Calculated properties

indium monoantimonide-I | PET-OMAD-S+D3(BJ) (machine-learned potential) | ΔEf: 0.01 eV per atom; vs measured: formation enthalpy -30.5 kJ/mol
AsB6P2Sb3 (space group P31m, No. 157) | PBEsol | ΔEf: 0.16 eV per atom
Td-tungsten(IV) selenide (space group Pmn21, No. 31), 2D form, 1-layer | optB86b-vdW (remark: doubtful: it includes the strain energy of another functional's geometry) | ΔEf: -0.38 eV per atom
cesium strontium chloride (CsSrCl3) (space group Cmcm, No. 63) | PET-MAD-S 1.6 (machine-learned potential) | ΔEf: -2.65 eV per atom
Fe6Ge3LiSi (space group R3m, No. 160) | PW91 (remark: doubtful: it includes the strain energy of another functional's geometry) | ΔEf: -0.21 eV per atom
ordered InSe0.75S0.25 (space group Pm-3m, No. 221) | PET-OMat-S (machine-learned potential) | ΔEf: -0.42 eV per atom
Cd2GeO8SnZn2 (space group Pmm2, No. 25) | MACE-MPA-0 (machine-learned potential) | ΔEf: -1.52 eV per atom
AlBN2 (space group Pmn21, No. 31) | PET-MAD-S 1.6 (machine-learned potential) | ΔEf: -1.20 eV per atom
HfTi2N3 (space group Immm) | PET-MAD-S 1.6 (machine-learned potential) | ΔEf: -1.95 eV per atom
Fe8GeSi6Sn (space group R3, No. 146) | PET-OMat-S (machine-learned potential) | ΔEf: -0.29 eV per atom
M′-type neodymium orthotantalate | SevenNet-l3i5 (machine-learned potential) | ΔEf: -3.22 eV per atom
ordered Bi2S1.5Te1.5 (space group Cm, No. 8), 2D form, 1-layer | PBE+D3(BJ) | ΔEf: -0.24 eV per atom